When Zn26YbOS26 (P1) is calculated with r²SCAN, the formation enthalpy is -1.04 eV per atom.
We ran r2SCAN+rVV10 on Ga4CdAg2Se8 (P2) and found that its formation enthalpy is -0.60 eV per atom.
When Bi2Rh (Fm-3m) is calculated with GGA-PBE, the formation enthalpy is -0.14 eV per atom.
We ran r2SCAN+D4 on PaON (P4/nmm) and found that its formation enthalpy is -3.08 eV per atom.
We ran r2SCAN+rVV10 on ThGeS (P-3m1) (spin-unpolarized) and found that its formation enthalpy is -1.30 eV per atom.
We ran vdW-DF-cx on ordered BeTe0.25Se0.75 (I-42m) and found that its formation enthalpy is -0.69 eV per atom.
We ran r2SCAN+rVV10 on PdCsTe (C2/m) and found that its formation enthalpy is -0.68 eV per atom.
When CoSmGe2 (Cmcm) is calculated with r²SCAN, the formation enthalpy is -0.64 eV per atom.
When HfMg3B4 (P-6m2) is calculated with r²SCAN, the formation enthalpy is -0.43 eV per atom.
When Rh2SrP2 (I4/mmm) is calculated with r²SCAN, the formation enthalpy is -1.05 eV per atom.
When IrZr2 (I4/mcm) is calculated with GGA-PBE, the formation enthalpy is -0.68 eV per atom.
When 3R-copper aluminum oxide is calculated with r²SCAN, the formation enthalpy is -2.29 eV per atom.
When SnCuRh (P63/mmc) is calculated with r²SCAN, the formation enthalpy is -0.17 eV per atom.
When AlTlO2 (C2221) is calculated with HSE, the formation enthalpy is -2.05 eV per atom.
When CoFeP4 (P2/m) is calculated with r²SCAN, the formation enthalpy is -0.46 eV per atom.
When LiBr·H2O (Amm2) is calculated with r²SCAN, the formation enthalpy is -1.29 eV per atom. In experiments on LiH2BrO (Cmcm), the formation enthalpy is -662.4 kJ/mol (powder, 298.15 K, National Bureau of Standards evaluation of thermochemical measurements).
We ran r²SCAN on Bi2Pb2Te5 (P-3m1) and found that its formation enthalpy is -0.31 eV per atom. As measured, it has a formation enthalpy of -225 kJ/mol.
When Li3Pt2 (R-3m) is calculated with GGA-PBE, the formation enthalpy is -0.46 eV per atom.
We ran GGA-PBE on ScAsTe (Cmcm) and found that its formation enthalpy is -0.95 eV per atom.
When RhIr3 (Pm-3m) is calculated with r²SCAN, the formation enthalpy is -0.01 eV per atom.
When ZnCrO4 (I-4) is calculated with r2SCAN+U, the formation enthalpy is -1.64 eV per atom.
We ran GGA-PBEsol on full-Heusler Pd2YSb and found that its formation enthalpy is -0.88 eV per atom.
We ran r²SCAN on Zr5Mg2C4N2 (P-3m1) and found that its formation enthalpy is -1.07 eV per atom.
We ran r2SCAN+rVV10 on PtCs2F4 (P4/mmm) and found that its formation enthalpy is -2.34 eV per atom.